{"compound": "TiTa3", "space_group": "Fm-3m, No. 225", "method": "PBEsol", "density of states within about 0.2 eV of the Fermi level [states/eV per atom]": 1.707, "mean Fermi velocity [10⁵ m/s]": 4.271}
{"compound": "laitakarite (Bi4Se3)", "space_group": "R-3m", "system": "-1.2% uniaxial strain along [11-20]", "method": "rVV10", "calculated band gap [eV]": 0.0}
{"compound": "Tl2HCl", "space_group": "P4/mmm, No. 123", "method": "LDA", "shear modulus (Hill average) [GPa]": 8.33, "Young's modulus (Hill average) [GPa]": 22.70, "elastic constant C11 [GPa]": 38.58, "elastic constant C12 [GPa]": 36.53, "elastic constant C13 [GPa]": 5.42, "elastic constant C33 [GPa]": 74.84}
{"compound": "Lu3PBi2", "space_group": "P-3m1", "system": "-0.75% biaxial strain in the (0001) plane", "method": "r2SCAN", "lattice constant a [Å]": 4.156, "lattice constant c [Å]": 10.57, "density [g/cm³]": 10.22, "mean distance to the nearest neighbour [Å]": 2.935, "shortest distance from P to its first shell of neighbours [Å]": 2.825, "longest distance from P to its first shell of neighbours [Å]": 2.825}
{"compound": "HfTaMo2Ge2", "space_group": "P4mm, No. 99", "method": "LAK", "density of states within about 0.2 eV of the Fermi level [states/eV per atom]": 0.706}
{"compound": "CaYAg2Ga4", "space_group": "Amm2, No. 38", "system": "-3% uniaxial strain parallel to [100]", "method": "OFR2", "density of states within about 0.2 eV of the Fermi level [states/eV per atom]": 0.305}
{"compound": "Zr2YSe4", "space_group": "P2/m, No. 10", "method": "PBEsol", "density of states within about 0.2 eV of the Fermi level [states/eV per atom]": 0.485}
{"compound": "Pb2SnHgTe4", "space_group": "P2/m, No. 10", "method": "MACE-MPA-0 (machine-learned potential)", "volume [Å³/atom]": 33}
{"compound": "elemental nitrogen", "space_group": "P63/mmc, No. 194", "measured": "N2 (Pa-3): optical gap = 8.5 eV (film, 6 K, VUV absorption)", "method": "HSE06+D3", "calculated smallest direct gap [eV]": 9.330}
{"compound": "In3Pt2Ga4", "space_group": "C2/m, No. 12", "system": "at the lattice parameters of Mg3Pt2Ga4", "method": "r2SCAN", "density of states within about 0.2 eV of the Fermi level [states/eV per atom]": 0.391}
{"compound": "Rb4TeSSe4", "space_group": "Cm, No. 8", "system": "(100) in-plane biaxial strain of +2.4%", "method": "HSE06", "longest distance from Te to its first shell of neighbours [Å]": 2.540}
{"compound": "Hf2ZrTiN4", "space_group": "C2/m", "system": "+1% uniaxial strain along [100]", "method": "LDA", "density of states within about 0.2 eV of the Fermi level [states/eV per atom]": 0.365}